| Crystal | Space group | Theory | Result | expt. |
|---|---|---|---|---|
| hexagonal K2Ni12As7 | P-6 | r2SCAN | V/N 14 Å³/atom | volume = 13.72 Å³/atom (diffraction) |
| La11Ru4Cd9 | Cmmm | r2SCAN | mass density 7.49 g/cc; energy relative to the most stable decomposition products 17 meV atom⁻¹; cohesive energy 3.61 eV/atom; electronic density of states at the Fermi level N(EF) 0.75 per eV per atom | - |
| low-temperature germanium(IV) sulfide | Fdd2 | r2SCAN+rVV10 | hydrostatic piezoelectric coefficient dh 2.4 pC/N; minimum principal converse piezoelectric coefficient d with the field along the polar axis -1.05 pC/N; maximum shear piezoelectric coefficient 8.7 pC/N; largest squared coupling factor of the thickness-shear mode 0.8 % | - |
| CaTi4Rh5 | P4/mmm | anisotropic Eliashberg theory in r2SCAN | Tc (anisotropic Eliashberg, r2SCAN, any SOC correction included) 11.0 K | - |
| tetragonal NaPt5Be4 | P4/mmm | r2SCAN | modulus of elasticity in shear 72 GPa; Young's modulus 187 GPa | - |
| orthorhombic ordered Mg0.5Zn0.5S | Pna2_1 | r2SCAN+rVV10 | hydrostatic piezoelectric coefficient dh 0.1 pC/N; minimum principal converse piezoelectric coefficient d with the field along the polar axis -3.6 pC/N; maximum shear piezoelectric coefficient 9.4 pC/N; largest squared coupling factor of the thickness-shear mode 4.14 % | - |
| monoclinic In3SbSe6 (001) surface | C2/m | r2SCAN+rVV10 | surface formation energy 0.1 J m⁻² | - |
| BaSn2Bi | Cm | r2SCAN | K0 29 GPa | - |